Calculated properties

Crystal; Symmetry; System; Method; Remark; Result; measured
GaAlN2; Pmmn; +4.5% shear strain between [010] and [001]; PET-OMAD-S (machine-learned potential); -; "lattice thermal conductivity at 300 K, averaged over x, y and z 13.65 W m⁻¹ K⁻¹; average lattice thermal conductivity of the isotopically pure crystal at 300 K 13.71 W m⁻¹ K⁻¹"; -
GaPtLi2; F-43m; -; AM05; -; average volume per atom 13 Å³/atom; volume 13.97 Å³/atom (diffraction)
wurtzite ZnS; P6_3mc; -; HSE06; -; calculated bandgap 3.5 eV; band gap 3.91 eV (2H, 2 K, gap at Gamma)
Sn2MoSc3N2; P3m1; -; MS2; -; E_f -1.1 eV atom⁻¹; -
ordered Ta0.5Nb0.5AsP; P1; -; HISS; -; average volume per atom 17 Å³/atom; -
InBa2O3Br; P4/nmm; (001) in-plane biaxial strain of +2%, no out-of-plane cell relaxation; PET-OMat-S (machine-learned potential); -; "strain energy per atom 7.290 meV per atom; average in-plane stress (tensile positive) 2.611 GPa"; -
Ta3W5N8; C2/m; -; PBEsol; doubtful; enthalpy of mixing ΔH_mix from the P63mc end members WN and TaN -19.61 meV per atom; -
AlGa5As4Sb2; P3m1; -; PET-OMAD-S (machine-learned potential); -; E_f -0.2 eV atom⁻¹; -
TlSeS; P2_1/c; -; r2SCAN+D3(BJ); doubtful: it includes the strain energy of another functional's geometry; E_f -0.1 eV atom⁻¹; -
ordered Mo0.5W0.5Se1.5Te0.5; P3m1; -; r2SCAN+D3(BJ); without LO-TO splitting; top zone-centre optical mode 330 cm⁻¹; -
In2Ga2AsSb2P; Pm; -; SOGGA; -; average volume per atom 27 Å³/atom; -
InMgTlI2Br4; C2; -; r²SCAN; -; harmonic mean of the directional hole effective masses 0.918 m_e; -
ordered Mg0.5Zn0.5O; P-3m1; at a pressure of 10 GPa; PBEsol; without LO-TO splitting; top zone-centre optical mode 685 cm⁻¹; -
K2TiRuO6; Amm2; -; MACE-MPA-0 (machine-learned potential); without LO-TO splitting; top zone-centre optical mode 850 cm⁻¹; -
Mo2SnC; P-6m2; -; PBEsol; -; elastic Debye temperature θ_D 450.2 K; -
InZn2Pt; I-4m2; with the lattice vectors of PtAu2In; HSE06; -; "density of states within about 0.2 eV of the Fermi energy 0.197 states/eV per atom; ⟨v_F⟩ 11.60 10⁵ m/s"; -